Compound & Symmetry & Case & Theory & Remark & Result & measured \\
\hline
Sn₅Ge₉Si₂ & Cm, No. 8 & - & GAM & - & density of states within about 0.4 eV of the Fermi level 0.079 states/eV per atom & - \\
Be₁₂Ti & I4/mmm, No. 139 & Sc_{Ti}, substitution level 1/4 & DFT (r2SCAN) & - & density of states within about 0.4 eV of the Fermi level 0.185 states/eV per atom & - \\
Sr₂AgGa₃Ge₄ & P4̄m2, No. 115 & - & BEEF-vdW & - & density of states within about 0.4 eV of the Fermi level 0.331 states/eV per atom & - \\
Rh₈Pd & I4/mmm, No. 139 & V_{Rh}× (next to 1 Pd and 11 Rh), supercell size: 27 atoms & hybrid DFT (HSE06) & - & density of states within about 0.4 eV of the Fermi level 0.975 states/eV per atom & - \\
Mn2Ga5 & P4/mbm & - & r2SCAN+rVV10 & - & density of states within about 0.4 eV of the Fermi level 0.368 states/eV per atom; spin polarisation near the Fermi level 9.94 %; largest spin moment on one atom 2.940 μB & ordered moment = 1.777 μB (for Mn, neutron diffraction) \\
FeCo₇Ni₂ & P3m1, No. 156 & Zn_{Co} (site 3 of 7), 14.3% Zn substitution & AM05 & - & density of states within about 0.4 eV of the Fermi level 0.962 states/eV per atom; spin polarisation near the Fermi level -47.71 %; largest spin moment on one atom 2.307 μB & - \\
WSi & P4/nmm, No. 129 & Ge_{Si}, substitution level 1/16 & DFT (LDA) & - & density of states within about 0.4 eV of the Fermi level 0.288 states/eV per atom & - \\
HfCr3 & C2/m & - & DFT (r2SCAN) & - & density of states within about 0.4 eV of the Fermi level 0.727 states/eV per atom & - \\
Y₂P₂TeSe & P1̄, No. 2 & - & BLYP & - & density of states within about 0.4 eV of the Fermi level 0.225 states/eV per atom & - \\
SrAg₆Sn₂ & P4/mmm, No. 123 & V_{Sr}×, supercell size: 36 atoms & DFT-PBEsol & - & density of states within about 0.4 eV of the Fermi level 0.335 states/eV per atom & - \\
Ti₃Ta₄SiC₄ & P3m1, No. 156 & V_{Ti}× (site 2 of 3), supercell size: 48 atoms & DFT-PBEsol & - & density of states within about 0.4 eV of the Fermi level 0.478 states/eV per atom & - \\
NbRh & P4/mmm, No. 123 & Bi_{Nb}, substitution level 1/16 & HSEsol & - & density of states within about 0.4 eV of the Fermi level 0.650 states/eV per atom & - \\
Au₅Al & P6̄2m, No. 189 & Al_{Au}× (next to 2 Al and 10 Au), supercell size: 36 atoms & BEEF-vdW & - & density of states within about 0.4 eV of the Fermi level 0.299 states/eV per atom & - \\
HfGa2-type TiAl₂ & - & Pd_{Al} (next to 8 Al and 4 Ti), 12.5% Pd substitution & DFT (r2SCAN) & - & density of states within about 0.4 eV of the Fermi level 0.508 states/eV per atom & - \\
CrPt4 & C2/m & neutral Pt vacancy (site 2 of 2), 30-atom cell & DFT (r2SCAN) & - & density of states within about 0.4 eV of the Fermi level 1.081 states/eV per atom; spin polarisation near the Fermi level 0.49 %; net spin moment of the cell 0.477 μB; largest spin moment on one atom 3.209 μB & - \\
Al₄Hf₂ZrC₆ & R3m, No. 160 & - & vdW-DF3-opt1 & - & density of states within about 0.4 eV of the Fermi level 0.134 states/eV per atom & - \\
Ba₅Al₆ & P6̄m2, No. 187 & Rb_{Ba} (5-fold site), substitution level 1/15 & DFT-PBEsol & - & density of states within about 0.4 eV of the Fermi level 0.659 states/eV per atom & - \\
Co3CuS8 & R-3 & Ni substituting for Co, 1 in 6 & DFT-PBEsol & - & density of states within about 0.4 eV of the Fermi level 0.560 states/eV per atom; spin polarisation near the Fermi level -5.03 %; largest spin moment on one atom 0.463 μB & - \\
Ag₃CuIn & Pnma, No. 62 & - & DFT-PBEsol & - & density of states within about 0.4 eV of the Fermi level 0.270 states/eV per atom; shear modulus (Hill average) 21.36 GPa; Young's modulus (Hill average) 60.22 GPa; Poisson's ratio (Hill average) 0.409; longitudinal speed of sound in a polycrystal 3.716 km/s; transverse speed of sound in a polycrystal 1.455 km/s & - \\
Ba₈Rh₃Ag & R3̄m, No. 166 & - & DFT (r2SCAN) & - & density of states within about 0.4 eV of the Fermi level 0.617 states/eV per atom & - \\
LaPd2Al2 & P4/nmm & neutral La-on-Al antisite (4-fold site), 30-atom cell & DFT-PBEsol & - & density of states within about 0.4 eV of the Fermi level 0.697 states/eV per atom & - \\
Ce2PtRh5B2 & I4/mmm & - & DFT-PBEsol & doubtful: the average over energy may be far from the value at the Fermi level itself, and can even change the other way & density of states within about 0.4 eV of the Fermi level 2.456 states/eV per atom & - \\
Sc6IrTe2 & P31m & Se substituting for Te, 1 in 12 & DFT-PBEsol & - & density of states within about 0.4 eV of the Fermi level 1.003 states/eV per atom & - \\
MnFeIrAl & R3m & Co substituting for Fe, 1 in 8 & DFT-PBEsol & doubtful & density of states within about 0.4 eV of the Fermi level 0.693 states/eV per atom; spin polarisation near the Fermi level -1.80 %; net spin moment of the cell 0.482 μB; largest spin moment on one atom 2.880 μB & - \\